{"formula": "double perovskite NaLa2RuO6", "case": "Li_Na, 1-in-4 replacement", "xc": "optB88-vdW", "remark": "not the ground state", "net spin moment of the cell [μB]": 12, "largest spin moment on one atom [μB]": 1.841}
{"formula": "Ag2Cr2SiS6(010)", "sg": "C2/m", "case": "10.2 Å thick layer", "xc": "HSE12", "remark": "not the ground state", "ionization potential [eV]": 6.09}
{"formula": "intermetallic TiIr4Al5", "sg": "P4/mmm", "xc": "r²SCAN-L", "density of states within about 0.2 eV of the Fermi level [states/eV per atom]": 0.278}
{"formula": "francium cesium gold selenide FrCsAu6Se4", "sg": "C2/m", "xc": "DFT-r2SCAN", "calculated band gap [eV]": 2.31}
{"formula": "intermetallic TiCrAl6", "sg": "P4/mmm", "xc": "BLYP", "density of states within about 0.4 eV of the Fermi level [states/eV per atom]": 0.505, "spin polarisation near the Fermi level [%]": -0.86, "largest spin moment on one atom [μB]": 1.919}
{"formula": "intermetallic AgCu2Zn3(110)", "sg": "P4/mmm", "case": "8.0 Å thick layer", "xc": "DFT-r2SCAN", "surface energy [J/m2]": 1.32}
{"formula": "Y8Bi3SbTe4", "sg": "R-3m", "xc": "r²SCAN+D3(BJ)", "density of states within about 0.4 eV of the Fermi level [states/eV per atom]": 0.400}
{"formula": "lanthanum lutetium gallium oxide LaLuGa2O6", "sg": "R32", "xc": "DFT-HSE06", "calculated band gap [eV]": 5.53}
{"formula": "Be4SO3", "sg": "Imma", "xc": "DFT-PBEsol", "onset of strong absorption (10 per μm) [eV]": 6.126, "reflectance at 589 nm [%]": 11.70, "refractive index at 589 nm": 2.040, "extinction coefficient at 589 nm": 0.000, "refractive index at 193 nm": 2.761, "extinction coefficient at 193 nm": 0.307}
{"formula": "LiCaMgSiN3", "sg": "C2/m", "case": "C_N (4-fold site), 1-in-12 replacement", "xc": "r²SCANh", "calculated widest gap near the Fermi level [eV]": 2.169, "calculated gap between filled and empty levels [eV]": 1.570, "net spin moment of the cell [μB]": 1, "largest spin moment on one atom [μB]": 0.390, "measured": "LiCaMgSiN3 (C2/m): band gap 4.6 eV (powder, doped, UV/vis reflectance edge)"}
{"formula": "scandium(III) selenide(010)", "sg": "P21/m", "case": "9.5 Å thick layer", "xc": "HSE03", "calculated smallest direct gap [eV]": 1.998, "measured": "bulk Sc2Se3 (Fddd): band gap 2.13 eV"}
{"formula": "titanium indium tin carbide Ti4InSnC2", "sg": "P-6m2", "case": "Al_In, 1-in-4 replacement", "xc": "DFT-r2SCAN", "lattice constant a [Å]": 3.141, "lattice constant c [Å]": 13.86, "mean distance from the doped site to its 12 nearest neighbours [Å]": 3.057, "change in volume per atom [%]": -0.948}
{"formula": "FeNb2TeS5", "sg": "Cm", "xc": "rVV10", "density [g/cm³]": 4.655, "mean distance to the nearest neighbour [Å]": 2.412, "lattice constant a [Å]": 12.67, "lattice constant b [Å]": 3.332, "lattice constant c [Å]": 10.01, "β of the conventional cell [°]": 116.6}
{"formula": "SbAs3Ag4Se8", "sg": "R-3m", "xc": "r²SCAN+D3(BJ)", "density of states within about 0.4 eV of the Fermi level [states/eV per atom]": 0.137}
{"formula": "GeI2", "sg": "P63mc", "case": "sheet, 4 layers", "xc": "rev-vdW-DF2", "electron effective mass [m_e]": 0.24}
{"formula": "intermetallic Ba2Sr6Au(111)", "sg": "Fm-3m", "case": "21.1 Å thick layer", "xc": "DFT-HSE06", "remark": "doubtful: it includes the strain energy of another functional's geometry", "surface energy [J/m2]": 0.31}